Calculated properties

AsI3 (space group P-31m) / PBE+D3(BJ) / atomic volume: 36.7 Å³ per atom [measured: AsI3 (R-3): volume = 40.19 Å³/atom (diffraction)]
ordered Si0.625Ge0.375 (space group P-43m), point defect N_Si (next to 3 Ge and 1 Si), substituted fraction x = 1/20 / DFT-LDA (remark: doubtful) / energy of substitution: 1.27 eV
defect chalcopyrite Ga2HgSe4, neutral point defect Se_Ga (site 2 of 2), 35-atom supercell, elemental reference states / DFT-LDA (remark: doubtful: it includes the strain energy of another functional's geometry) / formation energy: 3.05 eV
BaI2 (space group P31m), neutral point defect V_I (11-fold site), calculated in a cell of 27 atoms / HSE06 hybrid DFT / calculated maximum bandgap in the neighbourhood of the Fermi energy: 3.372 eV / calculated energy gap between occupied and unoccupied states: 0.354 eV / net spin magnetic moment per cell: 1 μB / maximum local spin moment: 0.014 μB
ordered WGe0.5Si1.5 (space group P4mm) / DFT (PBE) / density of states N(E) averaged over approximately E_F ± 0.2 eV: 0.134 states/eV per atom / Hill-averaged shear modulus G_H: 173.6 GPa / E_Hill: 406.7 GPa / stiffness matrix element C11: 392.6 GPa / stiffness matrix element C12: 116.9 GPa / stiffness matrix element C13: 93.38 GPa
La2Mg17 (space group P63/mmc), neutral point defect Mg_La (18-fold site), La-rich limit, 38-atom supercell / PW91 (remark: doubtful: it includes the strain energy of another functional's geometry) / formation energy: 1.70 eV
L10 MnGa (space group P4/mmm), (110) surface, 3.8 Å film / DFT-LDA (remark: doubtful: it includes the strain energy of another functional's geometry) / surface formation energy: 1.83 J/m^2
Ti3HfS7O (space group Amm2) / SevenNet-l3i5 (machine-learned potential) / max. Γ phonon freq. (computed cell): 466.3 cm-1
(001)-oriented cubic PdSe2 surface, slab thickness = 6.2 Å / DFT (PBE) / average nearest-neighbour interatomic distance: 2.489 Å / separation of the film's two opposite outermost atomic planes: 4.843 Å / smallest interatomic separation: 2.458 Å
Ga5AlN6 (space group P3m1), P substituting for N (site 2 of 6), 1 in 24 / DFT (PBE) (remark: doubtful: it includes the strain energy of another functional's geometry) / energy of substitution: 2.12 eV
(100)-oriented ordered MoSi0.5Ge0.5 surface (space group P21), slab thickness = 4.9 Å / DFT (PBEsol) / E_vac − E_F: 4.31 eV
GeAs, sheet / r2SCAN meta-GGA / ionization potential (IP): 5.52 eV
ordered Sn0.2Si0.8C (space group P3m1) / PBE+D3(BJ) / calculated maximum bandgap in the neighbourhood of the Fermi energy: 0.713 eV / calculated energy gap between occupied and unoccupied states: 0.713 eV
RuSc (space group R-3m) / DFT (PBE) / density of states N(E) averaged over approximately E_F ± 0.4 eV: 0.888 states/eV per atom / directionally averaged bare plasma frequency: 7.340 eV / basal-plane Drude plasma energy ħω_p: 7.332 eV / intraband plasma frequency ω_p (E ∥ c): 7.357 eV / bulk resistivity × MFP, directional mean: 6.313 10⁻¹⁶ Ω m² / basal-plane ρλ: 6.333 10⁻¹⁶ Ω m²
(010)-oriented HgCdMg2Te4 surface (space group Cm), slab thickness = 7.0 Å / DFT (PBE) / electron affinity χ: 3.78 eV
H2CrO2 (space group Cmc21), free-standing 2D crystal, 2-layer stack / rVV10 (remark: not the ground state) / cleavage energy: 0.87 J/m^2